Calculated properties

Within r2SCAN with independent particles and HSE06's gap, where absorption reaches 1 per μm, tetragonal Ta₂AlO₆ (space group #136) (gap: HSE06, wavelength: 589, thickness: 500) (remark: by direct transitions alone, 0.07 eV above the indirect gap) is found to have a photon energy at α = 1 × 10⁴ cm⁻¹ of 1.55 eV. Within DFT-r2SCAN, clinopyroxene-type lithium metavanadate is found to have a magnetic moment of 0.0 μ_B/atom. The (001) surface of monoclinic In₂BaP₂ (space group #11) was studied in DFT-r2SCAN, where its ionization potential equals 3.5 eV. Within DFT-HSE06, Sr3P14 (space group P21/c) is found to have a calculated bandgap energy of 2.5 eV. The (001) surface of Sr2CaWO6 (space group Pmmn) was studied in DFT-r2SCAN, where its surface energy σ equals 0.9 J m-2. orthorhombic Ti₂NaO₄ (space group #62) was studied in r2SCAN, with independent particles, where its imaginary refractive index k of the film at 248 nm equals 1.20 and its film refractive index at 248 nm equals 2.66. The (10-1) surface of monoclinic AgPtCa₂ (space group #11) was studied in DFT-r2SCAN, where its surface energy σ equals 0.7 J m-2. Within r2SCAN+rVV10, orthorhombic Sn₃GaBa₄ (space group #25) (remark: the magnetic order is undecided) is found to have a magnetic moment of 0.1 μ_B/atom. tetragonal Ga₅CuTe₈ (space group #111) (temperature: 600, bands: hse06, carriers: holes, doping: 19) was studied in AMSET without the carriers' screening of phonons (r2SCAN's bands fitted to HSE06's, without spin-orbit coupling), where its inverse hole lifetime due to polar phonons in the impurity-free crystal at 600 K equals 87.7 per ps and its S (AMSET, p = 10¹⁹ cm⁻³, T = 600 K) equals 524 uV/K. Within r2SCAN+U, monoclinic ZrNiLa₂O₆ (space group #14) is found to have a volume of 13 Å^3/atom. monoclinic In₃MgBa₂ (space group #8) was studied in isotropic Eliashberg theory in r2SCAN, where its isotropic Eliashberg Tc (r2SCAN, SOC-corrected where applicable) equals 0.1 K. Within r2SCAN+U, trigonal V₃Mn₂O₈ (space group #159) is found to have a volumetric mass density of 4.49 g/cm³ and an E_compound − E_competing phases of 38 meV atom⁻¹. Within DFT-r2SCAN, cubic Zn₂AgCu (space group #225) is found to have a volume of 14 Å^3/atom. Within DFT-HSE06, monoclinic HfSrGeO₅ (space group #15) is found to have a calculated bandgap energy of 5.5 eV. Within DFT-r2SCAN, Ta3Ir4Al (space group P4/mmm) is found to have a bulk modulus B of 286 GPa. tetragonal SnLi₂SiS₄ (space group #121) was studied in an optimally tuned hybrid with spin-orbit coupling, where its calculated bandgap energy equals 2.6 eV. As measured, Fe2O(PO4) (Pnma) has an ordered moment of 4.22 μB (for Fe, the larger of two iron sites, at 12.1 K). Fe2O(PO4) (space group Pnma) was studied in r2SCAN+U, where its maximum local moment m_max equals 3.89 μB, its magnetization equals 0.00 T and its energy by which FM order is favored over the best competing order equals -81 meV per magnetic atom. orthorhombic ordered Ta₀.₂₅Nb₀.₇₅C (space group #65) was studied in DFT-r2SCAN, where its magnetic moment equals 0.0 μ_B/atom. rhombohedral silver antimony selenide (space group #166) was studied in r2SCAN+rVV10, where its magnetic moment equals 0.0 μ_B/atom. rhombohedral YTlSe₂ (space group #166) was studied in DFT-r2SCAN, where its ε∞ (r2SCAN) equals 7.36. La4GaTe3 (space group P2/c) was studied in DFT-r2SCAN, where its volumetric mass density equals 6.16 g/cm³, its E_compound − E_competing phases equals 6 meV atom⁻¹, its E_coh per atom equals 4.75 eV per atom and its N(EF) equals 0.37 per eV per atom. Within r2SCAN+U, triclinic MoVFeO₇ (space group #2) is found to have a bulk modulus B of 77 GPa. monoclinic GaAgY (space group #12) was studied in DFT-r2SCAN, where its formation enthalpy equals -0.5 eV per atom. Within DFT-r2SCAN, MgZnSnO4 (space group Imma) is found to have a formation enthalpy of -2.1 eV per atom. orthorhombic HgNaF₃ (space group #62) was studied in DFT-HSE06, where its calculated Eg (direct) equals 2.89 eV. monoclinic Ti₆ON₅ (space group #12) was studied in DFT-r2SCAN, where its volumetric mass density equals 5.41 g/cm³, its E_compound − E_competing phases equals 3 meV atom⁻¹, its E_coh per atom equals 6.66 eV per atom and its N(EF) equals 0.49 per eV per atom. monoclinic AgRbPS₃ (space group #14) was studied in DFT-r2SCAN, where its magnetic moment equals 0.0 μ_B/atom. Within DFT-r2SCAN, the (130) surface of orthorhombic Sc₄SiS₂ (space group #63) is found to have a surface energy σ of 0.9 J m-2. rhombohedral ULa₆O₁₂ (space group #148) was studied in DFT-HSE06, where its calculated Eg (direct) equals 3.76 eV. Experimentally, ZnO (P63mc) has a static permittivity of 8.8 (298 K). wurtzite zinc oxide was studied in r2SCANh, where its static dielectric constant κ equals 8. Within r2SCAN+rVV10, cubic ordered LaTe₀.₇₅S₀.₂₅ (space group #221) is found to have a calculated bandgap energy of 0.0 eV. Within r2SCAN+rVV10, trigonal Al₂GaP₃ (space group #156) is found to have a formation enthalpy of -0.7 eV per atom.